Simulation summary

rhombohedral C16 Ca1 Hf31 N16 in R3m, No. 160 by r2SCAN → cell volume per atom 12.1 Å³/atom
Cu16In8Al8GeS31 in P1 by r²SCANh → cell volume per atom 19.9 Å³/atom
K3BP2 in P4/mbm by r2SCAN → cell volume per atom 30.3 Å³/atom; vs expt.: K3BP2 (C2/c): volume 29.20 Å³/atom (diffraction)
triclinic As4 Rb12 Se11 in P1, No. 1 by HSE06+D3 → cell volume per atom 34.8 Å³/atom